{"formula": "MgZrCo4", "sg": "F-43m", "xc": "r²SCAN", "remark": "without LO-TO splitting", "highest Γ-point phonon frequency [cm⁻¹]": 322}
{"formula": "MgLaCu2", "sg": "Fm-3m", "xc": "PET-OMAD-S (machine-learned potential)", "remark": "without LO-TO splitting", "highest Γ-point phonon frequency [cm⁻¹]": 191}
{"formula": "ZnGa2Se4", "sg": "P-42m", "xc": "r²SCAN", "remark": "without LO-TO splitting", "highest Γ-point phonon frequency [cm⁻¹]": 271, "observed": "ZnGa2Se4 (alloy, I-42m): highest zone-centre phonon = 265.3 cm⁻¹ (Raman)"}
{"formula": "MgTiTeO6", "sg": "P312", "xc": "GGA-PBEsol", "remark": "without LO-TO splitting", "highest Γ-point phonon frequency [cm⁻¹]": 659}
{"formula": "AgAuSn", "sg": "I4mm", "xc": "HISS", "remark": "without LO-TO splitting", "highest Γ-point phonon frequency [cm⁻¹]": 154}
{"formula": "hexagonal Mn3Ge", "sg": "P6_3/mmc", "case": "+2.4% biaxial strain parallel to (11-20), zero out-of-plane strain", "xc": "GGA-PBEsol", "remark": "without LO-TO splitting", "highest Γ-point phonon frequency [cm⁻¹]": 294}
{"formula": "BaSrBi2O2Se3", "sg": "Cm", "xc": "GGA-PBEsol", "remark": "without LO-TO splitting", "highest Γ-point phonon frequency [cm⁻¹]": 524}
{"formula": "SrSnBr6", "sg": "Fm-3m", "xc": "HSE", "remark": "without LO-TO splitting", "highest Γ-point phonon frequency [cm⁻¹]": 201}
{"formula": "BaSrZn", "sg": "F-43m", "xc": "HSE", "remark": "without LO-TO splitting", "highest Γ-point phonon frequency [cm⁻¹]": 94}
{"formula": "Cs2PtP2", "sg": "Cmcm", "xc": "DFT-LDA", "remark": "without LO-TO splitting", "highest Γ-point phonon frequency [cm⁻¹]": 504}
{"formula": "CdMn2SnO6", "sg": "R3", "xc": "HSE", "remark": "without LO-TO splitting", "highest Γ-point phonon frequency [cm⁻¹]": 633}
{"formula": "In4Sb3Bi", "sg": "P-43m", "xc": "MACE-MPA-0 (machine-learned potential)", "remark": "without LO-TO splitting", "highest Γ-point phonon frequency [cm⁻¹]": 168}
{"formula": "GaBr", "sg": "C2/m", "case": "on the lattice of GaCl", "xc": "DFT-LDA", "remark": "doubtful: differences from other cells or methods may come from unequal k-meshes, smearings or other settings; without LO-TO splitting", "highest Γ-point phonon frequency [cm⁻¹]": 339}
{"formula": "Cs2Na2HfSe3S", "sg": "P1", "xc": "PET-OMAD-S (machine-learned potential)", "remark": "without LO-TO splitting", "highest Γ-point phonon frequency [cm⁻¹]": 364}
{"formula": "CaYSeS", "sg": "R3m", "case": "strained +1.2% in shear between [0001] and [1-100]", "xc": "GGA-PBEsol", "remark": "without LO-TO splitting", "highest Γ-point phonon frequency [cm⁻¹]": 284}
{"formula": "Au2CuAl3", "sg": "P-3m1", "xc": "GGA-PBEsol", "remark": "without LO-TO splitting", "highest Γ-point phonon frequency [cm⁻¹]": 270}
{"formula": "LaH2I", "sg": "R-3m", "xc": "r2SCAN+D3(BJ)", "remark": "without LO-TO splitting", "highest Γ-point phonon frequency [cm⁻¹]": 1049}
{"formula": "Ba2PtAu", "sg": "Amm2", "case": "external pressure of 6 GPa", "xc": "HSE", "remark": "without LO-TO splitting", "highest Γ-point phonon frequency [cm⁻¹]": 124}
{"formula": "Te", "sg": "P4_1", "xc": "BEEF-vdW", "remark": "without LO-TO splitting", "highest Γ-point phonon frequency [cm⁻¹]": 159, "observed": "Te (crystalline tellurium, P3121): highest zone-centre phonon = 142 cm⁻¹ (Raman scattering)"}
{"formula": "SrCa3Ge2O8", "sg": "Pm", "xc": "HSE", "remark": "without LO-TO splitting", "highest Γ-point phonon frequency [cm⁻¹]": 696}
{"formula": "Cd3Hg2Te5", "sg": "I-4m2", "xc": "PET-OMat-S (machine-learned potential)", "remark": "without LO-TO splitting", "highest Γ-point phonon frequency [cm⁻¹]": 144}
{"formula": "HgCd3Se2Te2", "sg": "Amm2", "xc": "GGA-PBEsol", "remark": "without LO-TO splitting", "highest Γ-point phonon frequency [cm⁻¹]": 169}
{"formula": "InAl2NAs2", "sg": "Imm2", "case": "biaxially strained by -2.25% in the (100) plane", "xc": "GGA-PBEsol", "remark": "without LO-TO splitting", "highest Γ-point phonon frequency [cm⁻¹]": 743}
{"formula": "Na3MoO3F3", "sg": "R3", "xc": "r²SCAN", "remark": "without LO-TO splitting", "highest Γ-point phonon frequency [cm⁻¹]": 919}
{"formula": "CdSnPAs", "sg": "I2_12_12_1", "xc": "r²SCAN", "remark": "without LO-TO splitting", "highest Γ-point phonon frequency [cm⁻¹]": 323}
{"formula": "Ru7Al", "sg": "Fm-3m", "xc": "HSE", "remark": "without LO-TO splitting", "highest Γ-point phonon frequency [cm⁻¹]": 313}
{"formula": "body-centered cubic SF6", "case": "external pressure of 8 GPa", "xc": "MACE-MPA-0+D3(BJ) (machine-learned potential)", "remark": "without LO-TO splitting", "highest Γ-point phonon frequency [cm⁻¹]": 829}
{"formula": "NiCu3Al2", "sg": "P-3m1", "xc": "HSE", "remark": "without LO-TO splitting", "highest Γ-point phonon frequency [cm⁻¹]": 298}
{"formula": "rhombohedral Sb2Te3", "sg": "R-3m", "case": "strained +2.4% in shear between [1-100] and [11-20]", "xc": "vdW-DF2", "remark": "without LO-TO splitting", "highest Γ-point phonon frequency [cm⁻¹]": 147, "observed": "unstrained Sb2Te3 (rhombohedral, R-3m): highest zone-centre phonon = 165 cm⁻¹ (Raman spectroscopy)"}
{"formula": "W6ZnSi", "sg": "Pm-3", "xc": "GGA-PBEsol", "remark": "without LO-TO splitting", "highest Γ-point phonon frequency [cm⁻¹]": 313}
{"formula": "EuAs2O4I", "sg": "P4/mmm", "xc": "GGA-PBEsol", "remark": "without LO-TO splitting", "highest Γ-point phonon frequency [cm⁻¹]": 470}
{"formula": "Mo3Cu", "sg": "P2/m", "xc": "PET-OMat-S (machine-learned potential)", "remark": "without LO-TO splitting", "highest Γ-point phonon frequency [cm⁻¹]": 226}